DFT results

| crystal | symmetry | system | functional | remark | result | experiment |
|---|---|---|---|---|---|---|
| CaH₂O₂ | P3̄m1 | - | PBE+D3(BJ) | - | calculated smallest direct gap 4.375 eV | - |
| (110)-oriented CaF2-type PtGa₂ surface | - | 4.2 Å film | DFT (PBEsol) | - | work function 4.61 eV | - |
| BaZrO3 | I4/mcm | (100) surface, 11.9 Å film | DFT (r2SCAN) | - | ionization potential 6.16 eV | - |
| (100)-oriented InGaN₂ surface | Pmn2₁ | 10.2 Å film | HSE06@PBE | - | ionization potential 6.21 eV | - |
| (110)-oriented AuCuAl₄ surface | Cmme | 11.0 Å film | DFT (r2SCAN) | - | work function 4.49 eV | - |
| (110)-oriented NbAs surface | I4₁md | 6.1 Å film | DFT (PBE) | - | work function 3.81 eV | - |
| (110)-oriented CaF2-type CoSi₂ surface | - | 3.8 Å film | DFT (PBE) | doubtful: it includes the strain energy of another functional's geometry | surface energy 1.61 J/m² | - |
| Ti₂NbSnS₈ | P1̄ | - | rev-vdW-DF2 | - | calculated band gap 0.00 eV | - |
| Mg4CdO5 | I4/m | Cu substituting for Cd, 1 in 4 | vdW-DF-cx | doubtful: it includes the strain energy of another functional's geometry | substitution energy 1.17 eV | - |
| NaTlIn₂C₂ | P6̄m2 | Pb_Tl, 1 in 4 | DFT (PBEsol) | - | density of states within about 0.4 eV of the Fermi level 0.276 states/eV per atom | - |
| PtSeTe | P3m1 | sheet, 1 layer | DFT (LDA) | doubtful | electron affinity 3.97 eV | - |
| VSe₂ | P3̄m1 | 2D form, 2 layers | vdW-DF-cx | doubtful | work function 5.18 eV | VSe2 (P-3m1): work function = 5 eV (film, 1 layer, 300 K, synchrotron photoemission) |
| Ti4Pt4SiGe3 | P-43m | - | DFT (PBEsol) | - | mean electron effective mass 0.55 electron masses | - |
| CdSnCl₄ | C2/m | 2D form, 2 layers | rev-vdW-DF2 | - | mean distance to the nearest neighbour 2.699 Å; height between the outermost atoms 8.800 Å; mean spacing of the layers 5.784 Å | - |
| SnSi₂Ge₃ | P3m1 | - | DFT (PBEsol) | - | elastic constant C44 39.80 GPa; Poisson's ratio (Hill average) 0.237; Vickers hardness (empirical estimate) 6.518 GPa; longitudinal speed of sound in a polycrystal 5.209 km/s; transverse speed of sound in a polycrystal 3.058 km/s; elastic Debye temperature 352.1 K | - |
| fluorite EuF₂ | - | - | DFT (PBEsol) | - | lattice constant a 5.751 Å; density 6.635 g/cm³; mean distance to the nearest neighbour 2.490 Å; mean distance from F to its 4 nearest neighbours 2.490 Å | a = 5.8 Å (fluorite, 298 K), density = 6.495 g/cm³ (293 K) |
| spinel CdCr2O4 | Fd-3m | In substituting for Cd, 1 in 4 | DFT (r2SCAN) | - | substitution energy 0.63 eV | - |
| AgCu4Al5 | Cm | neutral Ag-on-Cu antisite (next to 2 Ag, 7 Al and 3 Cu), 30-atom cell | DFT (PBEsol) | - | mean outward shift of the defect site's first shell of neighbours 0.051 Å; largest shift of a host atom 0.093 Å | - |
| FeNiTlS₂ | I4̄m2 | - | SevenNet-0 (machine-learned potential) | not the ground state | formation energy -0.36 eV per atom | - |
| SnS₂ | Fd3̄m | - | DFT (PBE) | - | shear modulus (Hill average) 24.80 GPa; Young's modulus (Hill average) 61.06 GPa; elastic constant C11 60.21 GPa; elastic constant C12 26.64 GPa; elastic constant C44 32.22 GPa; Poisson's ratio (Hill average) 0.231 | - |
| (100)-oriented KAg₂SbTe₄ surface | I4̄2m | 11.0 Å film | DFT (PBEsol) | - | mean distance to the nearest neighbour 2.808 Å; distance between the film's outermost nuclei 10.62 Å; shortest distance between two atoms 2.678 Å | - |
| CoAgAs₄ | P2₁/c | - | PET-OMat-S (machine-learned potential) | without LO-TO splitting | highest zone-center phonon frequency 270 cm⁻¹ | - |
| C | Fd3̄m | - | DFT (LDA) | - | volume 5.5 Å³ per atom | volume = 5.67 Å³/atom (323 K, diffraction) |
| rutile VO2 | P42/mnm | (100) surface, 6.9 Å film | DFT (LDA) | - | density of states within about 0.2 eV of the Fermi level 0.455 states/eV per atom; spin polarisation near the Fermi level 73.81 %; largest spin moment on one atom 1.581 μB | - |
| (010)-oriented AlB₂N₃ surface | Cm | 6.6 Å film | HSE06@PBE | - | calculated smallest direct gap 3.427 eV | - |
| InAl₂N₃ | P3m1 | Si_Al (site 2 of 4), 1 in 12 | PET-OMat-S+D3(BJ) (machine-learned potential) | - | substitution energy 0.98 eV | - |
| PbSnTe₂ | P1̄ | Sn_Pb[0], 32-atom cell, from the pure elements | DFT (PBE) | - | formation energy 0.25 eV | - |
| NbWS4 | Cm | sheet, 3 layers | DFT (PBEsol) | - | work function 6.04 eV | - |
| InGaScAlO6 | Cm | - | TPSS | doubtful: it includes the strain energy of another functional's geometry | energy of mixing from InGaAl2O6 and InGaSc2O6 in the Cm structure 43.84 meV/atom | - |
| (112̄0)-oriented Zn₂SSe surface | P3m1 | 7.9 Å film | DFT (PBE) | - | electron affinity 3.73 eV | - |
| rock-salt YSb | Fm-3m | (001) surface, 6.1 Å film | SevenNet-0 (machine-learned potential) | - | surface energy 0.49 J/m² | - |
| ilmenite NiTiO3 | R-3 | (0001) surface, 4.5 Å film | DFT (PBE) | not the ground state | ionization potential 2.03 eV | - |